Computed values

triclinic C7H5NO5 [P-1, triclinic], -1.6% (100) biaxial strain by HSE06+D3 => calculated bandgap energy 3.62 eV
orthorhombic SnO (tin oxide) [Pmn21, orthorhombic], -1.5% (100) biaxial strain by HSE06+D3(BJ) => calculated bandgap energy 1.71 eV [measured: unstrained SnO (P4/nmm): band gap 0.7 eV]
cubic Lu3AlO (lutetium aluminum oxide) [Pm-3m, cubic] by mBEEF => calculated bandgap energy 0.00 eV
monoclinic C5H12N2S [P21/c, monoclinic], at 0.5 GPa by GW (G0W0 from PBEsol) => calculated bandgap energy 6.39 eV
1T-SnSe2 [P-3m1] by r²SCAN+rVV10 => calculated bandgap energy 0.90 eV [measured: band gap 1.0 eV]
tetragonal CoZr4N5 (cobalt zirconium nitride) [I4/m, tetragonal], ferromagnetic configuration by HISS => calculated bandgap energy 0.00 eV
rhombohedral SnSi6C3 [R3m, rhombohedral] by HSE06 hybrid DFT => calculated bandgap energy 0.00 eV
monoclinic Si2C3 [C2/m, monoclinic], uniaxial [100] strain of +1% by B1WC => calculated bandgap energy 2.01 eV
monoclinic MgAg2SiTeSe3 [Cm, monoclinic] by HSE06 hybrid DFT => calculated bandgap energy 1.57 eV
tetragonal intermetallic VFeNi2 [P4/mmm, tetragonal], +1% biaxial strain parallel to (001), zero out-of-plane strain by DFT (PBEsol) (remark: doubtful) => calculated bandgap energy 0.00 eV
hexagonal NbB2 by HSE12s => calculated bandgap energy 0.00 eV [measured: band gap 0 eV (a metal, no gap)]
Hg7Cu [Cmmm] by HSE06 hybrid DFT => calculated bandgap energy 0.00 eV
tetragonal LaSb (lanthanum antimonide) [P4/mmm, tetragonal] by HSE12 => calculated bandgap energy 0.00 eV [measured: LaSb (NaCl type, Fm-3m): band gap 0 eV (a metal, no gap)]
Te2Se [P63mc] by HSE06+D3 => calculated bandgap energy 0.85 eV
rhombohedral Li2MgC2O6 [R-3, rhombohedral] by DFT (PBEsol) => calculated bandgap energy 4.46 eV
tetragonal intermetallic Au3Mg [I4/mmm, tetragonal], uniaxial [001] strain of +1% by OFR2 => calculated bandgap energy 0.00 eV
Ga7AlTe2Se6 [P3m1] by HSE06+D3 => calculated bandgap energy 1.63 eV
trigonal SrCu2GeSb2 [P-3m1, trigonal] by DFT-LDA => calculated bandgap energy 0.00 eV
Mn3Ag4In [I4/mmm] by PBEsol+DMFT (remark: not the ground state) => calculated bandgap energy 0.00 eV
tetragonal Ba2Au3Pb4As (barium gold lead arsenide) [P-4m2, tetragonal] by HISS => calculated bandgap energy 0.00 eV
trigonal intermetallic Pd2AuCuSn4 [P312, trigonal] by vdW-DF3-opt2 => calculated bandgap energy 0.00 eV
phenacite-type Ge3N4, +1.2% shear, axes [1-100] and [11-20] by HSE06 hybrid DFT => calculated bandgap energy 3.83 eV
Te2O3F2 [P-1], +3.6% uniaxial strain along [100] by HSE06+D3(BJ) => calculated bandgap energy 4.70 eV
BaAl2Hf2O8 [P-3], on the lattice of BaAl2Ti2O8 by HSE06 hybrid DFT => calculated bandgap energy 5.86 eV